Crystal, Space group, Case, Method, Result, experiment
LiH, Fm-3m, -, GLLB-SC, calculated band gap 6.33 eV, -
Cs2F6MoNa, #225, -1.2% biaxial strain in the (111) plane, GGA-PBE, "largest spin moment on one atom 1.700 μB; energy relative to the unstrained cell 1.109 meV/atom; mean in-plane stress, positive in tension -0.823 GPa", -
InN2Sc, #164, -, GGA-PBEsol, formation energy -0.96 eV per atom, -
Ni3PtSi4, #6, +1.2% uniaxial strain along [001], r²SCAN, longest distance from Si to its first shell of neighbours 2.753 Å; mean transverse strain -0.364 %, -
InN (indium(III) nitride), -, at 3 GPa, GGA-PBE, shear modulus (Hill average) 52.23 GPa; Young's modulus (Hill average) 138.8 GPa; elastic constant C11 212.3 GPa; elastic constant C12 108.3 GPa; elastic constant C13 90.01 GPa; elastic constant C33 219.7 GPa, "InN (P63mc): C11 = 225 GPa (film, grazing-incidence inelastic x-ray scattering), C13 = 108 GPa (film, grazing-incidence inelastic x-ray scattering), C33 = 265 GPa (film, grazing-incidence inelastic x-ray scattering); InN (wurtzite, P63mc) at ambient pressure: C12 = 104 GPa (300 K)"
Cr2N6NbTa3, #6, spins alternating (001) planes, GGA-PBE, volume 10.8 Å³ per atom, -
AsBrNi2, #187, -, r²SCAN, volume 16.4 Å³ per atom, -
LiO6SbZn3, #167, -, GGA-PBEsol, volume 11.6 Å³ per atom, -